Simulation summary

In2 O7 Si2 in C2/m was studied in MACE-MPA-0 (machine-learned potential), where its average volume per atom equals 12.4 Å³/atom. Measurements on it find a volume of 11.89 Å³/atom (300 K, diffraction).

The (10-10) facet of Be2 Mn1 in P63/mmc (d_slab = 3.6 Å) was studied in PBE (remark: doubtful), where its density of states within about 0.2 eV of the Fermi energy equals 1.017 states/eV per atom.

Within PBE, the (110) facet of Gd1 Zn1 in Pm-3m (d_slab = 5.1 Å) (remark: doubtful) is found to have a density of states within about 0.2 eV of the Fermi energy of 1.619 states/eV per atom and a near-E_F spin polarization of -18.28 %.

SnSi3O8 in C2 was studied in r2SCAN, where its average electron effective mass equals 0.72 m0.